Relaxed structures from a DFT study of Sn on C's site in C (Fd-3m)

They can include metastable forms and reference structures, such as a clean host or a free molecule. Learned potentials proposed many of the starting structures, and made any amorphous part.

A periodic cell (C279Sn, charge +1, atomic moments summing to 0.8 μB), relaxed in r2SCAN:
280
Lattice="0 -7.1195 10.6792 -7.1195 -10.6792 0 10.6792 0 -7.1195" pbc="T T T"
Sn 3.998 -10.233 -6.676
C 9.281 -1.395 -6.702
C 4.893 -7.546 -5.784
C 6.677 -5.778 -5.784
C 8.451 -4.01 -5.785
C 8.436 -0.445 -5.786
C 2.923 -9.149 -5.585
C 5.785 -6.668 -4.892
C 7.564 -4.894 -4.892
C 5.781 -3.116 -4.893
C 9.342 -3.12 -4.893
C 7.557 -1.337 -4.894
C 2.161 -10.207 -4.834
C 3.976 -8.392 -4.832
C 3.113 -11.12 -3.987
C 1.289 -9.342 -3.958
C 4.893 -9.342 -3.986
C 6.674 -7.563 -4.005
C 3.113 -7.516 -3.958
C 4.894 -5.776 -4
C 6.675 -4.003 -4.004
C 4.895 -2.226 -4.004
C 8.455 -2.224 -4.006
C 6.67 -0.445 -4.001
C 2.221 -12.015 -3.109
C 0.42 -10.232 -3.09
C 4.002 -10.231 -3.104
C 5.783 -8.451 -3.11
C 2.214 -8.443 -3.093
C 0.443 -6.671 -3.112
C 7.563 -6.675 -3.116
C 4 -6.649 -3.09
C 2.225 -4.89 -3.111
C 5.785 -4.891 -3.114
C 4.005 -3.113 -3.113
C 7.565 -3.114 -3.116
C 5.785 -1.338 -3.114
C 3.115 -12.907 -2.22
C -2.216 -11.124 -2.227
C 1.33 -11.124 -2.216
C 4.897 -11.123 -2.219
C -0.454 -9.342 -2.211
C 3.11 -9.34 -2.215
C 1.331 -7.558 -2.213
C 4.891 -7.558 -2.22
C -0.441 -5.782 -2.224
C 3.116 -5.771 -2.211
C 6.673 -5.784 -2.227
C 1.337 -4.008 -2.227
C 4.896 -4.002 -2.223
C 8.454 -4.005 -2.227
C 3.117 -2.224 -2.223
C 6.678 -2.226 -2.225
C 2.222 -13.795 -1.335
C 0.444 -12.015 -1.332
C 4.003 -12.01 -1.336
C -1.336 -10.233 -1.329
C 2.221 -10.233 -1.33
C 5.783 -10.232 -1.333
C 0.441 -8.451 -1.327
C 4.001 -8.451 -1.332
C 7.56 -8.454 -1.339
C -3.094 -8.444 -1.342
C -1.329 -6.669 -1.334
C 2.223 -6.669 -1.327
C 5.779 -6.674 -1.338
C 0.447 -4.895 -1.334
C 4.005 -4.89 -1.329
C 7.563 -4.895 -1.339
C 2.228 -3.118 -1.334
C 5.789 -3.116 -1.335
C 4.013 -1.337 -1.336
C 3.116 -14.682 -0.451
C 4.897 -12.895 -0.454
C 6.662 -7.565 -0.458
C 8.45 -5.787 -0.454
C 1.335 -12.905 -0.444
C -3.98 -11.123 -0.444
C -0.442 -11.124 -0.442
C 3.113 -11.123 -0.444
C -2.215 -9.341 -0.443
C 1.334 -9.342 -0.441
C 4.891 -9.343 -0.446
C -0.442 -7.56 -0.44
C 3.114 -7.562 -0.442
C -3.956 -7.518 -0.447
C -2.212 -5.772 -0.446
C 1.337 -5.783 -0.441
C 4.895 -5.785 -0.444
C -0.443 -4.009 -0.447
C 3.122 -4.008 -0.441
C 6.678 -4.007 -0.445
C 1.336 -2.241 -0.444
C 4.906 -2.229 -0.444
C 0.446 -13.796 0.445
C 4.004 -13.776 0.425
C -1.329 -12.016 0.446
C 2.222 -12.012 0.444
C 5.783 -12.009 0.441
C -3.102 -10.233 0.448
C 0.445 -10.232 0.447
C 4.001 -10.234 0.444
C -1.331 -8.451 0.448
C 2.223 -8.453 0.447
C 5.777 -8.456 0.44
C -4.836 -8.397 0.423
C -3.091 -6.651 0.445
C 0.447 -6.672 0.449
C 4.004 -6.675 0.446
C 7.54 -6.679 0.42
C -1.33 -4.892 0.446
C 2.228 -4.897 0.448
C 5.788 -4.9 0.444
C 9.342 -4.896 0.438
C 0.447 -3.124 0.445
C 4.028 -3.136 0.448
C 2.283 -1.389 0.468
C 1.336 -14.687 1.335
C -3.954 -12.948 1.341
C -0.44 -12.906 1.336
C 3.114 -12.899 1.331
C -2.212 -11.126 1.339
C 1.335 -11.122 1.335
C 4.891 -11.124 1.332
C -3.982 -9.343 1.337
C -0.441 -9.342 1.338
C 3.113 -9.344 1.334
C 6.663 -9.35 1.328
C -2.215 -7.558 1.337
C 1.336 -7.563 1.337
C 4.892 -7.566 1.333
C 8.41 -7.568 1.287
C -0.442 -5.784 1.338
C 3.117 -5.787 1.337
C 6.671 -5.789 1.329
C 10.234 -5.79 1.317
C 1.34 -4.012 1.339
C 4.909 -4.017 1.336
C -0.445 -2.241 1.332
C -5.574 -11.318 1.532
C 4.022 -15.526 2.175
C -1.33 -13.798 2.225
C 2.222 -13.79 2.223
C -3.093 -12.022 2.235
C 0.445 -12.012 2.224
C 4.001 -12.012 2.222
C -1.33 -10.233 2.227
C 2.224 -10.233 2.224
C 5.776 -10.239 2.221
C -3.108 -8.451 2.228
C 0.447 -8.453 2.227
C 4.003 -8.456 2.223
C 7.541 -8.465 2.214
C -1.331 -6.673 2.228
C 2.226 -6.676 2.226
C 5.781 -6.678 2.221
C 9.282 -6.703 2.163
C 0.447 -4.898 2.228
C 4.009 -4.901 2.225
C 7.559 -4.897 2.221
C 2.235 -3.134 2.233
C -6.657 -12.062 2.274
C -4.838 -10.256 2.283
C 1.318 -16.467 3.113
C -0.447 -14.683 3.114
C 3.113 -14.669 3.118
C -2.212 -12.909 3.12
C 1.331 -12.898 3.114
C 4.893 -12.899 3.112
C -0.441 -11.122 3.116
C 3.113 -11.123 3.113
C 6.662 -11.135 3.113
C 8.408 -9.39 3.111
C -2.215 -9.343 3.12
C 1.337 -9.344 3.114
C 4.891 -9.347 3.113
C -0.441 -7.563 3.117
C 3.116 -7.566 3.114
C 6.666 -7.569 3.11
C -2.225 -5.785 3.116
C 1.338 -5.787 3.117
C 4.896 -5.788 3.114
C -0.444 -4.011 3.119
C 3.123 -4.015 3.12
C -5.776 -12.943 3.155
C -3.955 -11.126 3.161
C -1.337 -15.575 4.002
C 2.163 -15.516 4.029
C -3.112 -13.796 4.006
C 0.421 -13.773 4.005
C 4.002 -13.784 4.005
C -4.886 -12.019 4.023
C -1.334 -12.01 4.008
C 2.223 -12.01 4.004
C 5.778 -12.016 4.004
C 7.539 -10.258 4.002
C -3.093 -10.233 4.027
C 0.447 -10.233 4.004
C 4.002 -10.236 4.003
C -1.331 -8.453 4.006
C 2.226 -8.456 4.003
C 5.779 -8.458 4.003
C 0.447 -6.676 4.005
C 4.006 -6.678 4.003
C 7.553 -6.676 4.002
C -1.336 -4.897 4.006
C 2.228 -4.901 4.008
C 0.445 -3.134 4.023
C -0.449 -16.463 4.894
C -2.221 -14.685 4.893
C 1.291 -14.64 4.896
C -3.997 -12.908 4.902
C -0.452 -12.895 4.894
C 3.112 -12.895 4.897
C -2.213 -11.124 4.904
C 1.335 -11.123 4.893
C 4.892 -11.123 4.895
C -4.002 -9.343 4.899
C -0.441 -9.345 4.893
C 3.116 -9.346 4.892
C 6.666 -9.35 4.894
C -2.225 -7.564 4.892
C 1.338 -7.566 4.892
C 4.895 -7.567 4.892
C -0.444 -5.786 4.893
C 3.12 -5.788 4.893
C 1.339 -4.015 4.903
C -3.11 -15.574 5.779
C 0.424 -15.565 5.792
C -4.892 -13.795 5.784
C -1.34 -13.791 5.784
C 2.215 -13.773 5.794
C -3.112 -12.014 5.789
C 0.442 -12.014 5.781
C 4.003 -12.01 5.786
C -1.331 -10.238 5.784
C 2.226 -10.235 5.782
C 0.447 -8.456 5.78
C 4.006 -8.457 5.782
C -1.336 -6.676 5.78
C 2.228 -6.677 5.781
C 5.786 -6.675 5.779
C 0.445 -4.899 5.785
C -2.211 -16.463 6.662
C -3.996 -14.681 6.667
C -0.45 -14.678 6.678
C -2.223 -12.904 6.674
C 1.332 -12.895 6.679
C -4.004 -11.122 6.673
C -0.442 -11.134 6.664
C 3.116 -11.121 6.676
C -2.228 -9.349 6.665
C 1.337 -9.349 6.667
C -0.446 -7.568 6.665
C 3.122 -7.566 6.667
C 1.34 -5.786 6.667
C -3.091 -17.353 7.541
C -4.885 -15.568 7.545
C 0.445 -10.258 7.541
C -1.344 -8.465 7.543
C -1.335 -15.57 7.565
C -3.113 -13.792 7.562
C -1.335 -12.018 7.561
C -3.118 -10.236 7.561
C 2.228 -8.457 7.558
C 0.445 -6.677 7.552
C -3.954 -16.461 8.409
C -5.778 -14.646 8.414
C -4.001 -12.896 8.448
C -2.227 -11.131 8.448
C -0.444 -9.39 8.406
C 1.336 -7.565 8.436
C -2.214 -14.677 8.451
C -4.835 -17.33 9.286
C -4.888 -13.776 9.337
C -3.116 -12.014 9.341
C -1.343 -10.254 9.334
C 0.419 -8.516 9.283
C -5.574 -16.271 10.04
C -0.637 -7.762 10.036

A periodic cell (C127Sn, charge +1, net moment 1 μB), relaxed in HSE06 with forces of up to 0.14 eV/Å left:
128
Lattice="7.1195 -7.1195 0 7.1195 0 7.1195 0 -7.1195 7.1195" pbc="T T T"
C 4.859 -3.972 1.332
C 3.147 -2.255 1.332
C 6.453 -5.592 1.525
C 1.522 -0.64 1.53
C 3.991 -4.891 2.225
C 2.227 -3.125 2.226
C 7.588 -8.509 2.278
C 5.732 -6.659 2.27
C 6.677 -7.565 3.127
C 4.859 -5.784 3.144
C 8.457 -5.792 3.125
C 3.111 -4.005 3.111
C 6.665 -3.979 3.137
C 1.332 -2.256 3.145
C 4.896 -2.223 3.111
C 3.147 -0.443 3.144
C 7.567 -10.233 4.002
C 5.782 -8.455 4.006
C 9.347 -8.458 4.013
C 4.004 -6.673 4
C 7.563 -6.675 4.011
C 2.228 -4.889 3.99
C 5.78 -4.894 4.012
C 4.005 -3.114 4.002
C 6.676 -9.343 4.893
C 4.896 -7.563 4.893
C 8.455 -7.565 4.897
C 3.147 -5.784 4.86
C 6.675 -5.784 4.897
C 10.231 -5.784 4.893
C 1.332 -3.971 4.859
C 4.896 -4.005 4.893
C 8.454 -4.005 4.894
C 3.112 -2.223 4.893
C 6.665 -2.248 4.867
C 4.859 -0.443 4.86
C 7.588 -11.958 5.725
C 2.282 -6.646 5.727
C 5.783 -10.23 5.78
C 9.347 -10.222 5.777
C 4.008 -8.453 5.782
C 7.562 -8.452 5.783
C 11.111 -8.457 5.778
C 5.786 -6.674 5.783
C 9.34 -6.673 5.783
C 4.018 -4.89 5.777
C 7.563 -4.895 5.784
C 5.78 -3.123 5.781
C 1.523 -5.587 6.473
C 6.453 -0.636 6.479
C 6.677 -11.11 6.67
C 4.896 -9.342 6.672
C 8.455 -9.338 6.67
C 3.13 -7.561 6.674
C 6.675 -7.563 6.672
C 10.225 -7.564 6.671
C 4.901 -5.783 6.671
C 8.453 -5.784 6.672
C 11.992 -5.784 6.672
C 3.147 -3.973 6.672
C 6.675 -4.008 6.672
C 10.231 -4.004 6.672
C 4.859 -2.256 6.672
C 8.456 -2.236 6.679
C 9.401 -11.959 7.535
C 12.852 -8.501 7.547
Sn 7.578 -13.794 7.562
C 5.733 -11.966 7.576
C 4.004 -10.235 7.561
C 7.563 -10.225 7.56
C 11.123 -10.232 7.562
C 2.282 -8.507 7.588
C 5.786 -8.452 7.561
C 9.34 -8.452 7.562
C 4.015 -6.673 7.561
C 7.563 -6.673 7.561
C 11.111 -6.674 7.561
C 5.786 -4.895 7.562
C 9.34 -4.895 7.561
C 7.563 -3.122 7.563
C 8.456 -11.111 8.444
C 3.13 -5.786 8.449
C 6.675 -9.339 8.451
C 10.231 -9.343 8.451
C 4.901 -7.564 8.452
C 8.453 -7.563 8.451
C 11.992 -7.563 8.451
C 6.675 -5.784 8.451
C 10.226 -5.783 8.452
C 4.896 -4.005 8.451
C 8.455 -4.009 8.453
C 6.677 -2.238 8.453
C 11.127 -12.013 9.341
C 5.78 -10.224 9.342
C 9.343 -10.231 9.341
C 12.902 -10.237 9.342
C 4.017 -8.457 9.345
C 7.563 -8.452 9.339
C 11.116 -8.455 9.343
C 5.786 -6.673 9.34
C 9.34 -6.674 9.34
C 7.562 -4.895 9.34
C 9.401 -13.82 9.396
C 7.558 -11.98 9.376
C 10.234 -11.124 10.23
C 8.454 -9.342 10.229
C 12.014 -9.343 10.231
C 6.675 -7.563 10.226
C 10.231 -7.563 10.231
C 4.896 -5.784 10.23
C 8.455 -5.782 10.226
C 6.676 -4.004 10.23
C 11.123 -13.793 11.123
C 9.344 -12.013 11.124
C 12.902 -12.012 11.117
C 7.57 -10.233 11.121
C 11.122 -10.233 11.121
C 5.78 -8.454 11.111
C 9.344 -8.453 11.119
C 7.563 -6.672 11.112
C 12.014 -11.123 12.011
C 10.234 -9.342 12.012
C 8.457 -7.556 11.998
C 6.677 -5.782 11.996
C 12.852 -13.808 12.853
C 11.116 -12.011 12.899
C 9.343 -10.235 12.901
C 7.558 -8.487 12.866

A periodic cell (C127Sn), relaxed in HSE06 with forces of up to 0.13 eV/Å left:
128
Lattice="7.1195 -7.1195 0 7.1195 0 7.1195 0 -7.1195 7.1195" pbc="T T T"
C 4.865 -3.974 1.328
C 3.147 -2.256 1.329
C 6.485 -5.597 1.522
C 1.527 -0.637 1.526
C 3.993 -4.892 2.226
C 2.228 -3.127 2.227
C 7.59 -8.506 2.274
C 5.732 -6.65 2.274
C 6.677 -7.563 3.125
C 4.865 -5.79 3.144
C 8.454 -5.787 3.125
C 3.115 -4.007 3.111
C 6.68 -3.974 3.144
C 1.332 -2.256 3.144
C 4.898 -2.224 3.111
C 3.147 -0.442 3.144
C 7.568 -10.235 4.002
C 5.784 -8.455 4.006
C 9.347 -8.458 4.014
C 4.004 -6.672 4.002
C 7.564 -6.675 4.011
C 2.228 -4.891 3.991
C 5.78 -4.892 4.014
C 4.004 -3.115 4.003
C 6.676 -9.344 4.893
C 4.897 -7.564 4.893
C 8.456 -7.565 4.898
C 3.147 -5.789 4.861
C 6.675 -5.784 4.898
C 10.235 -5.785 4.893
C 1.332 -3.974 4.861
C 4.898 -4.007 4.894
C 8.456 -4.006 4.893
C 6.68 -2.256 4.861
C 3.115 -2.224 4.894
C 4.865 -0.44 4.861
C 7.59 -11.963 5.731
C 2.276 -6.647 5.73
C 5.784 -10.231 5.782
C 9.347 -10.223 5.779
C 4.007 -8.454 5.782
C 7.563 -8.453 5.784
C 11.112 -8.458 5.779
C 5.786 -6.675 5.784
C 9.342 -6.674 5.784
C 4.016 -4.891 5.779
C 7.564 -4.897 5.784
C 5.78 -3.126 5.779
C 1.526 -5.593 6.479
C 6.485 -0.633 6.484
C 6.677 -11.113 6.674
C 4.897 -9.344 6.672
C 8.456 -9.34 6.672
C 3.128 -7.563 6.674
C 6.676 -7.564 6.673
C 10.23 -7.565 6.672
C 4.901 -5.785 6.672
C 8.455 -5.785 6.673
C 12.003 -5.786 6.674
C 3.147 -3.974 6.676
C 6.675 -4.01 6.672
C 10.234 -4.006 6.673
C 4.865 -2.256 6.677
C 8.454 -2.237 6.674
C 9.396 -11.962 7.535
C 12.851 -8.506 7.537
Sn 7.569 -13.794 7.563
C 5.732 -11.963 7.587
C 4.004 -10.235 7.565
C 7.564 -10.226 7.562
C 11.124 -10.234 7.559
C 2.277 -8.508 7.59
C 5.786 -8.453 7.561
C 9.342 -8.453 7.563
C 4.013 -6.675 7.562
C 7.564 -6.675 7.562
C 11.116 -6.675 7.562
C 5.786 -4.897 7.563
C 9.342 -4.897 7.561
C 7.564 -3.123 7.562
C 8.454 -11.112 8.45
C 6.675 -9.34 8.453
C 10.234 -9.344 8.451
C 4.901 -7.565 8.453
C 8.455 -7.564 8.451
C 12.003 -7.563 8.451
C 3.128 -5.787 8.45
C 6.676 -5.785 8.451
C 10.23 -5.784 8.453
C 4.897 -4.006 8.452
C 8.456 -4.01 8.453
C 6.677 -2.237 8.451
C 11.127 -12.015 9.342
C 5.78 -10.223 9.345
C 9.344 -10.231 9.342
C 12.904 -10.238 9.342
C 4.016 -8.458 9.346
C 7.564 -8.453 9.34
C 11.12 -8.455 9.342
C 5.786 -6.674 9.34
C 9.342 -6.675 9.34
C 7.563 -4.896 9.34
C 9.396 -13.822 9.395
C 7.537 -11.962 9.395
C 10.235 -11.125 10.231
C 8.456 -9.343 10.231
C 12.016 -9.344 10.231
C 6.675 -7.565 10.227
C 10.235 -7.564 10.231
C 4.897 -5.785 10.231
C 8.456 -5.784 10.227
C 6.676 -4.006 10.231
C 11.124 -13.797 11.122
C 9.344 -12.015 11.125
C 12.904 -12.014 11.119
C 7.562 -10.234 11.122
C 11.123 -10.235 11.122
C 5.78 -8.458 11.111
C 9.344 -8.454 11.119
C 7.564 -6.675 11.114
C 12.016 -11.125 12.012
C 10.235 -9.344 12.012
C 8.454 -7.563 11.999
C 6.677 -5.786 12
C 7.538 -8.507 12.849
C 12.852 -13.819 12.85
C 11.12 -12.014 12.902
C 9.344 -10.238 12.902

A periodic cell (C127Sn, charge +2, net moment 2 μB), relaxed in HSE06 with forces of up to 0.14 eV/Å left:
128
Lattice="7.1195 -7.1195 0 7.1195 0 7.1195 0 -7.1195 7.1195" pbc="T T T"
C 4.865 -3.973 1.34
C 3.146 -2.257 1.34
C 6.459 -5.576 1.543
C 1.517 -0.655 1.546
C 3.996 -4.893 2.225
C 2.228 -3.128 2.227
C 7.584 -8.515 2.284
C 5.744 -6.668 2.268
C 6.679 -7.568 3.135
C 4.865 -5.778 3.145
C 8.455 -5.79 3.132
C 3.116 -4.006 3.111
C 6.665 -3.974 3.144
C 4.896 -2.224 3.111
C 3.147 -0.451 3.146
C 1.338 -2.262 3.15
C 7.564 -10.235 4.002
C 5.782 -8.457 4.009
C 9.348 -8.459 4.016
C 4.006 -6.678 4.001
C 7.564 -6.676 4.016
C 2.228 -4.89 3.989
C 5.782 -4.893 4.015
C 4.007 -3.115 4.002
C 6.676 -9.343 4.895
C 4.896 -7.564 4.896
C 8.457 -7.566 4.901
C 3.147 -5.779 4.859
C 6.675 -5.785 4.901
C 10.234 -5.786 4.895
C 1.338 -3.968 4.854
C 4.896 -4.006 4.894
C 8.456 -4.008 4.896
C 6.665 -2.256 4.861
C 3.116 -2.224 4.894
C 4.864 -0.452 4.859
C 7.584 -11.954 5.721
C 2.272 -6.654 5.73
C 5.782 -10.229 5.78
C 9.348 -10.221 5.778
C 4.006 -8.455 5.782
C 7.563 -8.452 5.785
C 11.115 -8.457 5.78
C 5.785 -6.676 5.785
C 9.343 -6.674 5.785
C 4.016 -4.892 5.779
C 7.565 -4.897 5.785
C 5.783 -3.127 5.78
C 1.517 -5.575 6.459
C 6.459 -0.654 6.462
C 6.68 -11.104 6.668
C 4.897 -9.342 6.672
C 8.457 -9.337 6.671
C 3.126 -7.561 6.675
C 6.676 -7.564 6.674
C 10.229 -7.565 6.672
C 4.9 -5.785 6.672
C 8.455 -5.786 6.674
C 11.997 -5.786 6.673
C 3.146 -3.973 6.665
C 6.675 -4.012 6.673
C 10.234 -4.007 6.673
C 4.865 -2.257 6.664
C 8.455 -2.243 6.677
C 9.391 -11.964 7.544
Sn 7.575 -13.794 7.562
C 5.745 -11.971 7.567
C 4.006 -10.236 7.558
C 7.564 -10.223 7.561
C 11.126 -10.233 7.567
C 2.271 -8.505 7.581
C 5.785 -8.452 7.561
C 9.343 -8.452 7.563
C 12.865 -8.498 7.557
C 4.012 -6.675 7.562
C 7.564 -6.675 7.562
C 11.115 -6.675 7.562
C 5.785 -4.897 7.563
C 9.343 -4.897 7.562
C 7.564 -3.127 7.564
C 8.455 -11.106 8.447
C 3.126 -5.789 8.449
C 6.675 -9.337 8.451
C 10.234 -9.342 8.451
C 4.9 -7.565 8.452
C 8.455 -7.563 8.45
C 11.997 -7.563 8.451
C 6.676 -5.786 8.451
C 10.229 -5.784 8.452
C 4.896 -4.008 8.452
C 8.457 -4.013 8.454
C 6.68 -2.245 8.456
C 11.125 -12.014 9.342
C 5.783 -10.223 9.344
C 9.346 -10.23 9.343
C 12.901 -10.24 9.345
C 4.016 -8.458 9.346
C 7.565 -8.452 9.339
C 11.12 -8.457 9.344
C 5.785 -6.674 9.339
C 9.343 -6.675 9.339
C 7.563 -4.897 9.339
C 9.392 -13.815 9.395
C 7.559 -11.973 9.385
C 10.234 -11.125 10.231
C 8.456 -9.342 10.229
C 12.015 -9.345 10.233
C 6.675 -7.564 10.224
C 10.234 -7.564 10.229
C 4.896 -5.785 10.229
C 8.457 -5.783 10.223
C 6.676 -4.007 10.23
C 11.126 -13.791 11.123
C 9.346 -12.014 11.127
C 12.901 -12.012 11.115
C 7.574 -10.235 11.122
C 11.123 -10.235 11.122
C 5.782 -8.457 11.11
C 9.346 -8.455 11.117
C 7.564 -6.673 11.109
C 12.015 -11.124 12.011
C 10.234 -9.344 12.012
C 8.455 -7.559 11.992
C 6.679 -5.781 11.99
C 12.864 -13.801 12.857
C 11.12 -12.012 12.9
C 9.346 -10.239 12.901
C 7.559 -8.496 12.859

A periodic cell (C127Sn, charge +4), relaxed in HSE06:
128
Lattice="7.1195 -7.1195 0 7.1195 0 7.1195 0 -7.1195 7.1195" pbc="T T T"
C 4.86 -3.968 1.357
C 3.142 -2.258 1.352
C 6.454 -5.564 1.558
C 1.516 -0.666 1.561
C 4 -4.893 2.227
C 2.229 -3.129 2.229
C 7.581 -8.515 2.286
C 5.759 -6.673 2.263
C 6.678 -7.567 3.143
C 8.451 -5.788 3.141
C 3.112 -4.004 3.115
C 4.891 -2.223 3.113
C 4.86 -5.765 3.152
C 6.651 -3.969 3.151
C 1.339 -2.266 3.158
C 3.144 -0.459 3.153
C 7.561 -10.234 4.005
C 5.782 -8.458 4.013
C 9.349 -8.459 4.02
C 4.01 -6.683 4.002
C 7.566 -6.676 4.02
C 2.23 -4.89 3.99
C 5.786 -4.892 4.019
C 4.01 -3.115 4.005
C 6.673 -9.341 4.898
C 4.894 -7.564 4.899
C 8.454 -7.566 4.907
C 3.144 -5.77 4.857
C 6.673 -5.785 4.907
C 10.232 -5.785 4.9
C 1.339 -3.963 4.852
C 4.891 -4.006 4.896
C 8.455 -4.009 4.899
C 6.651 -2.26 4.858
C 3.112 -2.225 4.895
C 4.86 -0.464 4.858
C 7.581 -11.954 5.724
C 2.267 -6.661 5.735
C 5.783 -10.227 5.781
C 9.348 -10.22 5.781
C 4.006 -8.455 5.784
C 7.565 -8.451 5.788
C 11.119 -8.456 5.783
C 5.786 -6.675 5.789
C 9.346 -6.674 5.788
C 4.017 -4.892 5.782
C 7.567 -4.898 5.788
C 5.786 -3.128 5.782
C 1.516 -5.563 6.449
C 6.454 -0.665 6.452
C 6.678 -11.098 6.671
C 4.895 -9.339 6.674
C 8.454 -9.334 6.674
C 3.124 -7.559 6.678
C 6.673 -7.562 6.677
C 10.226 -7.564 6.675
C 4.897 -5.785 6.675
C 8.452 -5.787 6.677
C 11.994 -5.787 6.677
C 3.142 -3.971 6.657
C 6.673 -4.015 6.676
C 10.232 -4.008 6.675
C 4.86 -2.261 6.652
C 8.451 -2.248 6.678
Sn 7.58 -13.794 7.565
C 5.761 -11.979 7.563
C 9.384 -11.967 7.556
C 4.01 -10.237 7.553
C 7.566 -10.22 7.563
C 11.129 -10.231 7.577
C 2.265 -8.501 7.573
C 5.786 -8.451 7.564
C 9.346 -8.451 7.565
C 12.88 -8.489 7.566
C 4.013 -6.674 7.565
C 7.566 -6.674 7.564
C 11.119 -6.674 7.565
C 5.786 -4.898 7.565
C 9.346 -4.897 7.564
C 7.566 -3.129 7.566
C 8.451 -11.1 8.451
C 6.673 -9.334 8.453
C 10.232 -9.34 8.454
C 4.897 -7.564 8.454
C 8.452 -7.562 8.452
C 11.995 -7.561 8.452
C 3.124 -5.789 8.451
C 6.673 -5.786 8.452
C 10.226 -5.784 8.454
C 4.894 -4.009 8.455
C 8.454 -4.014 8.456
C 6.678 -2.251 8.458
C 11.126 -12.014 9.345
C 5.786 -10.22 9.347
C 9.349 -10.228 9.347
C 12.902 -10.241 9.348
C 4.017 -8.457 9.347
C 7.567 -8.451 9.341
C 11.123 -8.457 9.348
C 5.786 -6.673 9.341
C 9.346 -6.675 9.341
C 7.565 -4.897 9.341
C 9.387 -13.807 9.394
C 7.567 -11.975 9.385
C 10.232 -11.125 10.234
C 8.454 -9.34 10.23
C 12.013 -9.345 10.235
C 6.673 -7.563 10.222
C 10.232 -7.564 10.229
C 4.894 -5.785 10.23
C 8.454 -5.783 10.223
C 6.673 -4.007 10.231
C 11.129 -13.785 11.127
C 9.349 -12.013 11.13
C 12.902 -12.01 11.116
C 7.584 -10.234 11.124
C 11.124 -10.234 11.124
C 5.786 -8.456 11.11
C 9.349 -8.455 11.118
C 7.566 -6.673 11.109
C 12.013 -11.123 12.013
C 10.232 -9.344 12.014
C 8.451 -7.561 11.988
C 6.678 -5.781 11.986
C 12.878 -13.795 12.866
C 11.123 -12.011 12.901
C 9.349 -10.24 12.902
C 7.567 -8.493 12.864

A periodic cell (C127Sn, charge +3, net moment 1 μB), relaxed in HSE06:
128
Lattice="7.1195 -7.1195 0 7.1195 0 7.1195 0 -7.1195 7.1195" pbc="T T T"
C 4.857 -3.969 1.345
C 3.142 -2.255 1.341
C 6.449 -5.573 1.544
C 1.514 -0.654 1.546
C 3.996 -4.891 2.225
C 2.228 -3.127 2.226
C 7.585 -8.514 2.283
C 5.749 -6.667 2.264
C 6.676 -7.566 3.135
C 4.857 -5.772 3.147
C 8.454 -5.79 3.133
C 3.109 -4.004 3.111
C 6.652 -3.974 3.142
C 4.89 -2.222 3.111
C 3.143 -0.451 3.146
C 1.333 -2.261 3.15
C 7.564 -10.233 4.002
C 5.782 -8.456 4.008
C 9.348 -8.458 4.015
C 4.008 -6.678 3.999
C 7.565 -6.676 4.015
C 2.229 -4.889 3.988
C 5.784 -4.893 4.014
C 4.008 -3.114 4.002
C 6.673 -9.341 4.894
C 4.894 -7.563 4.895
C 8.453 -7.565 4.901
C 3.143 -5.776 4.857
C 6.673 -5.784 4.901
C 10.23 -5.785 4.895
C 1.333 -3.966 4.853
C 4.89 -4.005 4.893
C 8.454 -4.007 4.895
C 6.652 -2.253 4.861
C 3.109 -2.224 4.892
C 4.857 -0.455 4.857
C 7.584 -11.953 5.721
C 2.275 -6.654 5.729
C 5.783 -10.228 5.779
C 9.348 -10.22 5.777
C 4.008 -8.454 5.781
C 7.564 -8.451 5.784
C 11.116 -8.456 5.779
C 5.786 -6.675 5.785
C 9.343 -6.673 5.784
C 4.018 -4.89 5.778
C 7.566 -4.896 5.785
C 5.784 -3.126 5.781
C 1.514 -5.574 6.458
C 6.449 -0.654 6.459
C 6.677 -11.102 6.669
C 4.894 -9.34 6.672
C 8.453 -9.336 6.67
C 3.125 -7.56 6.674
C 6.673 -7.562 6.673
C 10.224 -7.564 6.671
C 4.898 -5.783 6.672
C 8.451 -5.785 6.674
C 11.991 -5.785 6.673
C 3.142 -3.972 6.663
C 6.673 -4.011 6.673
C 10.23 -4.006 6.673
C 4.857 -2.259 6.659
C 8.454 -2.243 6.677
C 9.394 -11.963 7.545
Sn 7.579 -13.793 7.561
C 5.75 -11.973 7.567
C 4.008 -10.236 7.555
C 7.565 -10.221 7.56
C 11.127 -10.231 7.568
C 2.274 -8.504 7.578
C 5.786 -8.451 7.561
C 9.343 -8.451 7.562
C 12.869 -8.494 7.556
C 4.014 -6.674 7.561
C 7.565 -6.674 7.561
C 11.116 -6.674 7.562
C 5.786 -4.896 7.562
C 9.343 -4.896 7.561
C 7.565 -3.126 7.563
C 8.454 -11.104 8.445
C 8.451 -7.562 8.45
C 11.991 -7.562 8.45
C 3.126 -5.787 8.449
C 6.673 -5.785 8.45
C 6.673 -9.336 8.45
C 10.23 -9.341 8.45
C 4.898 -7.564 8.451
C 10.224 -5.783 8.452
C 4.894 -4.007 8.451
C 8.453 -4.011 8.453
C 6.677 -2.245 8.455
C 11.127 -12.013 9.342
C 5.784 -10.221 9.342
C 9.347 -10.229 9.343
C 12.902 -10.239 9.344
C 4.018 -8.457 9.345
C 7.566 -8.451 9.338
C 11.12 -8.456 9.344
C 5.786 -6.673 9.338
C 9.344 -6.674 9.339
C 7.564 -4.896 9.339
C 9.395 -13.812 9.394
C 7.57 -11.98 9.376
C 10.232 -11.124 10.231
C 8.454 -9.34 10.228
C 12.012 -9.344 10.232
C 6.673 -7.563 10.222
C 10.23 -7.563 10.228
C 4.894 -5.784 10.228
C 8.453 -5.782 10.222
C 6.673 -4.006 10.229
C 11.127 -13.788 11.123
C 9.348 -12.012 11.126
C 12.902 -12.011 11.115
C 7.581 -10.233 11.121
C 11.124 -10.233 11.121
C 5.784 -8.454 11.109
C 9.347 -8.454 11.117
C 7.565 -6.671 11.108
C 12.012 -11.123 12.01
C 10.232 -9.342 12.012
C 8.454 -7.557 11.991
C 6.676 -5.781 11.988
C 12.868 -13.8 12.858
C 11.12 -12.011 12.898
C 9.347 -10.237 12.9
C 7.569 -8.486 12.867
